First-principles data

Compound & Space group & System & Functional & Remark & Result & experiment \\
\hline
AlGa3As3Sb & Cm & - & PBEsol & - & energy of formation -0.3 eV per atom & - \\
nickel tungstate(010) surface & P2_1/c & thickness t = 4.7 Å & vdW-DF-cx & - & net moment 0.3 μB per atom & - \\
InGa3PSb3 & P1 & (010) surface, 10.7 Å film & PBEsol & - & computed band gap 0.5 eV & - \\
La6ZnIn(100) surface & I4/mmm & thickness t = 7.9 Å & HSE06 & - & computed band gap 0.0 eV & - \\
NbW3 & P42/mmc & neutral W-on-Nb antisite, 32-atom cell & HSE06 & - & density of states within about 0.4 eV of the Fermi level 0.507 states/eV per atom & - \\
VO2 & P-1 & (010) surface, 5.0 Å film & MACE-MPA-0 (machine-learned potential) & - & surface energy 0.5 J/m² & - \\
Al5P3Sb2(100) surface & Imm2 & thickness t = 8.1 Å & r²SCAN+rVV10 & - & electron affinity 4.2 eV & - \\
cadmium oxide & Pm-3n & - & HSE06 & - & energy of formation -1.0 eV per atom & CdO (NaCl structure, Fm-3m): formation enthalpy = -61 kcal/mol \\
Zr4RhGa & I422 & neutral rhodium-site vacancy (V(Rh)), pure-element reservoirs, 24-atom supercell & r²SCAN+D3(BJ) & - & defect formation energy 2.7 eV & - \\
TaIr5Al4 & P4/mmm & - & MS-B86bl & - & density of states within about 0.4 eV of the Fermi level 0.205 states/eV per atom & - \\
Ti2IrSi2 & C2/m & manganese incorporated on the iridium sublattice (Mn(Ir)), 1/6 substitution & r2SCAN & - & lattice constant a 9.660 Å; lattice constant b 3.862 Å; lattice constant c 8.983 Å; mean distance from the doped site to its 4 nearest neighbours 2.287 Å; change in volume per atom -0.811 % & - \\
Ti2TaWCo8Ni4 & Fmm2 & - & PBEsol & - & mean distance from W to its 12 nearest neighbours 2.511 Å & - \\
uranium oxysulfide(100) surface & P4/nmm & thickness t = 3.7 Å & r2SCAN & doubtful & work function 4.6 eV & - \\
Mg2PN3 & Cmc21 & Cd substituting for P, 12.5% Cd & DD-r²SCANH & - & computed widest gap near the Fermi level 2.598 eV; net spin moment of the cell 3 μB; largest spin moment on one atom 0.768 μB & undoped Mg2PN3 (Cmc21): band gap = 5.0 eV (powder, diffuse reflectance) \\
Au6CuIn3 & R-3 & palladium incorporated on the gold sublattice (Pd(Au)) (next to 5 Au, 1 Cu and 5 In), 1/24 substitution & r²SCAN+SOC & - & density of states within about 0.4 eV of the Fermi level 0.307 states/eV per atom & - \\
Ta5Mo3 & P4/mmm & - & MACE-MPA-0 (machine-learned potential) & - & lowest optical phonon at the zone centre (negative if imaginary) 47.53 cm⁻¹ & - \\
Au7Sb3 & C2/m & - & HSE06 & - & density of states within about 0.4 eV of the Fermi level 0.307 states/eV per atom & - \\
RhPdCuIn & F-43m & neutral rhodium-on-copper antisite defect (Rh(Cu)), 32-atom simulation cell & r2SCAN & - & density of states within about 0.4 eV of the Fermi level 0.504 states/eV per atom & - \\
TaV2 Laves phase & Fd-3m & zirconium incorporated on the vanadium sublattice (Zr(V)), 1/16 substitution & r2SCAN & - & lattice constant a 7.159 Å; mean distance from the doped site to its 6 nearest neighbours 2.633 Å; change in volume per atom 2.177 % & - \\
Na2LiRhH6(110) surface & Fm-3m & thickness t = 5.1 Å & PBEsol & - & surface energy 0.5 J/m² & - \\
La2Pd5Pt3Al6 & Pm & - & r2SCAN & - & computed band gap 0.0 eV & - \\
Sc8BiSb3S4 & Fmm2 & - & HSE06 & - & volume 22 Å³ per atom & - \\
Sn5Te6(110) surface & C2/m & thickness t = 6.2 Å & HSE06 & - & computed band gap 0.0 eV & - \\
InGa4AsSb4 & Imm2 & - & HSE06 & - & computed band gap 0.6 eV & - \\
L10 NiFe & P4/mmm & - & PBEsol+DMFT & - & largest lasting moment of a d shell in the paramagnet 2.077 μB; largest instantaneous moment of a d shell 2.498 μB & - \\
Ca2HfPbO6(010) surface & P2_1/c & thickness t = 5.8 Å & r2SCAN & - & computed smallest direct gap 2.180 eV & - \\
Ga2Al4P3Sb3 & P-4m2 & neutral aluminum-site vacancy (V(Al)) (site 1 of 2), pure-element reservoirs, 24-atom supercell & SCAN+rVV10 & doubtful: it includes the strain energy of another functional's geometry & defect formation energy 3.2 eV & - \\
Nb2Cu(101) surface & I4/mcm & thickness t = 7.6 Å & r2SCAN & - & work function 4.1 eV & - \\
InAl3Sb4 & R3m & - & PET-OMAD-S+D3(BJ) (machine-learned potential) & - & energy of formation 0.0 eV per atom & - \\
natrochalcite-type NaH3Co2Mo2O10 & - & - & PBEsol+DMFT & - & largest lasting moment of a d shell in the paramagnet 2.859 μB; largest instantaneous moment of a d shell 2.887 μB & - \\
Ta5NbMo6 & Immm & - & PET-OMat-S (machine-learned potential) & - & energy of formation -0.2 eV per atom & - \\
Nb2AlC MAX phase & P63/mmc & Sn substituting for Al, 1 in 8 & PBEsol & - & density of states within about 0.4 eV of the Fermi level 0.364 states/eV per atom & - \\